Computed values

| Compound | Space group | Case | Method | Remark | Calculated band gap [eV] | experimental value |
|---|---|---|---|---|---|---|
| titanium dioxide | No. 227 | pressure: 1.5 GPa | MS2 | - | 3.76 | TiO2 (phase not stated) at ambient pressure: band gap = 3.0 eV (bulk) |
| GaB5N4As2 | No. 156 | pressure: 4 GPa | LDA | - | 0.00 | - |
| Ba2ZrTiO6 | No. 225 | pressure: 6 GPa | GGA-PBEsol | - | 2.44 | Ba2ZrTiO6 (alloy, Pm-3m) at ambient pressure: band gap = 3.3 eV (diffuse reflectance) |
| Sn2SiGeTe8 | No. 47 | - | LDA | - | 0.00 | - |
| SbNbAs2Br2 | P-6m2 | - | LDA | - | 0.00 | - |
| Tl2Ga2SeTe3 | No. 42 | -0.75% uniaxial strain parallel to [100] | HSE06@PBE | doubtful: the k-points may have missed a band edge, or a crossing of bands | 0.60 | - |
| GeSi5N8 | No. 6 | (010) biaxial strain, ε = +1.6% | HSE06@PBE | - | 5.48 | - |
| alpha-LiFeO2-type lithium indium oxide | - | uniaxial strain ∥ [001]: +2%, transverse dimensions constant | HSE06@PBE | - | 3.23 | LiInO2 (I41/amd): optical gap = 4.0 eV (from a Tauc plot, at an unstated temperature, by diffuse reflectance, on a powder) |
| ZrPtP2Cl2 | No. 6 | uniaxial strain ∥ [100]: +1%, transverse dimensions constant | rev-vdW-DF2 | - | 0.15 | - |
| TaRuC2 | No. 187 | pressure: 3 GPa | GGA-PBEsol | - | 0.00 | - |
| Ba3HfZr2O9 | No. 65 | (001)-plane biaxial strain: +3%, cell clamped out of plane | GGA-PBEsol | - | 2.99 | - |
| rhombohedral molybdenum disulfide | - | (0001) biaxial strain, ε = -1% | GW (G0W0@PBE) | - | 1.24 | - |